{"formula": "Ag2BrI", "sg": "C2/m, No. 12", "case": "+1.2% shear strain between [010] and [100]", "xc": "PBE+D3(BJ)", "calculated direct band gap [eV]": 0.837}
{"formula": "PtTe", "sg": "R-3m", "case": "+1% uniaxial strain along [1-100]", "xc": "PBE+D3(BJ)", "mean atomic volume [Å³/atom]": 22.4, "measured": "unstrained PtTe (R-3m): volume = 22.65 Å³/atom (diffraction)"}